Co2MnSn (Fm-3m): theory against experiment

Formation energy: experiment: -62.5 kJ/mol, or -0.162 eV per atom (formation enthalpy, give or take 0.029, at 298 K, by direct synthesis calorimetry) | calculated: rSCAN -0.184 eV/atom; GGA-PBE -0.084 eV/atom; HSE06, corrected for spin-orbit coupling -0.15 eV/atom; BLYP 0.043 eV/atom; PBE0 -0.162 eV/atom; r²SCAN -0.132 eV/atom; rVV10 -0.051 eV/atom; LAK 0.032 eV/atom; PBE+D3 -0.14 eV/atom; GGA-PBEsol -0.109 eV/atom; r²SCAN0 -0.186 eV/atom; DFT-LDA -0.057 eV/atom; revPBE+D3 -0.174 eV/atom; HSE -0.151 eV/atom
Net moment: experiment: 1.27 μB (saturation moment per atom, saturation magnetisation); 1.235 μB (saturation moment per atom, powder, 5 K, SQUID); 1.225 μB (saturation moment per atom, polycrystal, 4.2 K, magnetisation at 70 kOe) | calculated: HSE 1.518 μB/atom; WC 1.256 μB/atom; DFT-LDA 1.252 μB/atom; RPBE 1.268 μB/atom; GGA-PBEsol 1.254 μB/atom; GGA-PBE 1.26 μB/atom; revPBE+D3 1.255 μB/atom; rVV10 1.255 μB/atom; r²SCAN+D3 1.292 μB/atom; optB86b-vdW 1.258 μB/atom; AM05 1.255 μB/atom; revPBE 1.265 μB/atom; vdW-DF-cx 1.258 μB/atom; r²SCAN 1.3 μB/atom
Lattice constant a: experiment: 5.984 Å; 6 Å (L21, 298 K) | calculated: B3LYP 6.213 Å; BLYP 6.083 Å; DFT-LDA 5.836 Å; revPBE+D3 5.908 Å; BEEF-vdW 6.018 Å; PBE0 6.154 Å; HSE06+D3 6.051 Å; r²SCAN0 6.229 Å; r²SCAN 5.952 Å; LAK 6.105 Å; GGA-PBEsol 5.901 Å; PBE+D3 5.926 Å; GGA-PBE 5.987 Å; HSE 6.168 Å
Volume: experiment: 13.57 Å³/atom (diffraction) | calculated: HSE 14.67 Å³/atom; rMS-RPBEl 13.21 Å³/atom; r²SCAN 13.17 Å³/atom; GGA-PBE 13.42 Å³/atom; DFT-LDA 12.45 Å³/atom; LAK 14.22 Å³/atom; BLYP 14.07 Å³/atom; GGA-PBEsol 12.84 Å³/atom; optB86b-vdW 13.1 Å³/atom; PET-OMat (a learned potential that was trained on PBE), at its own relaxed structure and not DFT's 13.42 Å³/atom; revPBE 13.68 Å³/atom; HSEsol 13.43 Å³/atom; optB88-vdW 13.34 Å³/atom; PBE0 14.57 Å³/atom